## Cs3SO4H (P-43m, No. 215), ε_[111] = +2%, uniaxial
HSE06+BSE results
BSE refractive index at 589 nm: 1.768

## paraelectric barium monoaluminate, uniaxial ε_[0001] = +2.4%, ε⊥ = 0
HSE06+BSE results
BSE refractive index at 589 nm: 1.790
experiment: unstrained BaAl2O4 (P63): refractive index 1.683 (at 589 nm)

## SiGe3N4O2 (P1, No. 1), (001) plane strained biaxially by +3%
G0W0+BSE results
BSE refractive index at 589 nm: 1.915

## cubic zirconium dioxide
HSE06+BSE results
BSE refractive index at 589 nm: 2.431
experiment: refractive index 2.15 (cubic, probably yttria-stabilised)

## B2 magnesia, under an applied pressure of 4 GPa
HSE06+BSE results
BSE refractive index at 589 nm: 1.948
experiment: MgO (Fm-3m) at ambient pressure: refractive index 1.735 (at 589 nm)

## HfGeN2O (Cc, No. 9), (001) plane strained biaxially by -0.5%
G0W0+BSE results
BSE refractive index at 589 nm: 2.164

## tellurium trioxide (R-3c, No. 167)
HSE06+BSE results
BSE refractive index at 589 nm: 2.205

## alpha-silver gallium oxide
HSE06+BSE results
BSE refractive index at 589 nm: 2.517

## yttrium disulfide (C2/m, No. 12)
HSE06+BSE results
BSE refractive index at 589 nm: 2.774

## MgAl2GeO6 (R3, No. 146), fixed MgAl2SnO6 cell
HSE06+BSE results
BSE refractive index at 589 nm: 1.923

## orthorhombic ZnSiN2 (Pna21), +3% shear strain between [001] and [100]
HSE06+BSE results
BSE refractive index at 589 nm: 2.299
experiment: ZnSiN2 (Pna21): refractive index 2.179 (film, at 676.4 nm, in the basal plane, TE min guided mode, assumed to be n_x)

## SrHfPb2O6 (F-43m, No. 216)
HSE06+BSE results
BSE refractive index at 589 nm: 2.388

## MgZnSe2 (Pmc21)
HSE06+BSE results
BSE refractive index at 589 nm: 2.642

## cubic perovskite CaSnO3 (Pm-3m)
HSE06+BSE results
BSE refractive index at 589 nm: 1.989

## Zn2Sb2O7 (C2/m, No. 12), ε_[001] = +2.4%, uniaxial
G0W0+BSE results
BSE refractive index at 589 nm: 1.865

## actinium(III) oxide (P-3m1, No. 164), (0001) plane strained biaxially by -1%
HSE06+BSE results
BSE refractive index at 589 nm: 2.183